First-principles data

In experiments on CsPb2Br5 (I4/mcm), a = 8.476, c = 15.197 Å (powder XRD). DFT (LDA) predicts that CsPb$_2$Br$_5$ in #140 has a lattice parameter a of 8.255 angstrom and a cell parameter along the c axis of 14.55 angstrom.
DFT-PBEsol gives β-tin in #141 an electronic density of states near the Fermi level (within about 0.4 eV) of 0.507 states/eV per atom.